Simulation summary

1. AuAg2S2 in I4/mmm, Se substituting for S, 1 in 10: DFT (LDA) (remark: doubtful: it includes the strain energy of another functional's geometry) substitution energy 0.48 eV
2. hafnium tantalum niobium carbide (Hf3Ta2NbC6) in P-1, Va(C)^{0} center (next to 3 Hf, 2 Nb and 1 Ta), 24-atom cell: hybrid DFT (HSE06) DOS near E_F (about ±0.4 eV) 0.246 states/eV per atom
3. NbTi2Si2C5 in P3m1, neutral C-on-Si antisite (site 1 of 2), 30-atom cell, from the pure elements: vdW-DF2 (remark: doubtful: it includes the strain energy of another functional's geometry) E_f 3.05 eV
4. ordered Ge0.5Si0.5O2 in Cmmm, Br(O) center (next to 1 Ge and 2 Si), 1 in 16: B1WC (remark: doubtful: a hybrid seldom loses a moment, so this one has probably kept a false state from its start) calculated largest energy gap near the Fermi level 2.533 eV, calculated gap between the highest occupied and lowest unoccupied levels 0.000 eV, total magnetization of the cell 0.000 μB, maximum local spin moment 0.000 μB
5. molybdenum ditelluride (MoTe2) in P-6m2, freestanding sheet, 4 layers: r2SCAN+rVV10 CBM depth below vacuum 3.91 eV; vs measured: MoTe2 (P63/mmc): electron affinity = 4.14 eV (film, 5.6 nm, UPS valence edge combined with the Tauc gap)
6. InLiSi2O6 in C2/c, (001) surface, 10.1 Å film: hybrid DFT (HSE06) calculated E_gap 3.46 eV
7. intermetallic HfPtAl in P-62m, (10-10) surface, 12.3 Å film: vdW-DF2 DOS near E_F (about ±0.2 eV) 0.547 states/eV per atom
8. Hf2NbGe in P4/mmm, neutral Ge-on-Hf antisite, 32-atom cell: DFT (r2SCAN) DOS near E_F (about ±0.4 eV) 0.733 states/eV per atom